| Crystal | Symmetry | System | measured | Method | Remark | Result |
|---|---|---|---|---|---|---|
| magnesium tetraborate | Iba2 | - | - | G0W0 with the Bethe-Salpeter equation (from r²SCAN) | - | theoretical optical bandgap at the G0W0/BSE level 8.06 eV; G0W0-BSE energy of the first direct exciton 8.06 eV; theoretical exciton binding energy Eb accounted for in the optical band gap 0.95 eV |
| Fe2Ni3Si3 | Cmcm | - | - | r²SCAN | - | mass density 6.89 g/cc; energy relative to competing phases 27 meV atom⁻¹; cohesive energy 5.05 eV/atom; density of states at the Fermi level 0.33 per eV per atom |
| CdIn2P2Te | Imm2 | - | - | r²SCAN+rVV10 | - | incompressibility 59 GPa |
| MnO7SeW | P2_1/c | - | - | HSE06+D3 | - | theoretical energy gap 2.78 eV |
| Mg4Si | P4/mmm | - | - | r²SCAN | - | mass density 2.02 g/cc; energy relative to competing phases 136 meV atom⁻¹; cohesive energy 2.29 eV/atom; density of states at the Fermi level 0.28 per eV per atom |
| Ir3Mn2ScSi3 | Pnma | - | - | r²SCAN | - | volume 14.8 A^3/atom |
| ThCo2Si2 | I4/mmm | - | - | GGA-PBEsol | - | volume 15.2 A^3/atom |
| CuGaAl2O5 | Pnma | - | - | r²SCAN | - | net spin moment 0.00 μB/atom |
| BeH7KOs | C222_1 | - | - | r²SCAN | - | theoretical minimum direct band gap 4.27 eV |
| Al2Ba2N4Sr | Pnn2 | - | - | r²SCAN | - | net spin moment 0.00 μB/atom |
| CuMnO2 | C2/c | - | CuMnO2 (C2/m): volume 11.38 Å³/atom (diffraction) | r²SCAN+U | - | volume 11.6 A^3/atom |
| CeCl6Cu | P2/c | - | - | r²SCAN+U | - | volume 25.4 A^3/atom |
| La2TiAu4O2 | Cmce | - | - | r²SCAN | - | E_form -1.64 eV/atom |
| MgMnO6Tc2 | R3 | - | - | r²SCAN+U | the magnetic order is undecided | highest magnetic moment on any atom 4.07 μ_B; net magnetization 0.00 T; energy gain of the FM state over the most stable alternative spin configuration -132 meV per magnetic atom |
| CoFeGe2 | P2_1 | - | - | r²SCAN | - | net spin moment 0.00 μB/atom |
| K2O2Ru | P-42m | - | - | r²SCAN | - | E_form -1.18 eV/atom |
| CeVO4 | P21/m | - | - | r²SCAN | - | E_form -3.09 eV/atom |
| RbK3(SeS)(CO3) | P3m1 | - | - | HSE | - | theoretical energy gap 3.02 eV |
| GeS6Ti2Zn | P-1 | - | - | r²SCAN+rVV10 | - | E_form -1.06 eV/atom |
| BaO6SrTc2 | P4/mmm | - | - | HSE | - | highest magnetic moment on any atom 1.57 μ_B; net magnetization 0.00 T; energy gain of the FM state over the most stable alternative spin configuration -361 meV per magnetic atom |
| CsTe3Ti3 | P6_3/m | - | - | r²SCAN | - | modulus of rigidity 11 GPa; E 28 GPa |
| Mo2O6Sr | P-1 | without spin polarization | - | r²SCAN | - | mass density 5.11 g/cc; cohesive energy 5.84 eV/atom; density of states at the Fermi level 0.065 per eV per atom |
| kyanite (Al2SiO5) | P-1 | - | band gap 9.4 eV (kyanite, 300 K, normal-incidence specular reflectance) | HSE | - | theoretical energy gap 7.70 eV |
| O5Sr4Zn | Cmcm | - | - | r²SCAN | - | E_form -2.63 eV/atom |
| BiIn3Te6 | P2_1/m | - | - | r²SCAN+rVV10 | - | E_form -0.36 eV/atom |
| Ga3LaO6 | P6_3/mmc | - | - | r²SCAN | - | E_form -2.27 eV/atom |
| MgFeAg2 | P4/mmm | - | - | r²SCAN | - | E_form -0.05 eV/atom |
| GaSnV2 | F-43m | - | - | r²SCAN | - | net spin moment 0.26 μB/atom |
| MoO7SbY | C2/c | - | - | r²SCAN+rVV10 | - | net spin moment 0.00 μB/atom |
| CdGeLi2 (0001) surface | P6_3/mmc | - | - | r²SCAN+D4 | - | work function φ 2.53 eV |
| Br2CsMn2Sb | P-4m2 | - | - | r²SCAN | - | theoretical energy gap 1.37 eV |
| ordered Hg0.2Zn0.8Se (100) surface | P2_1 | - | - | r²SCAN+rVV10 | - | E_vac − E_VBM 5.91 eV |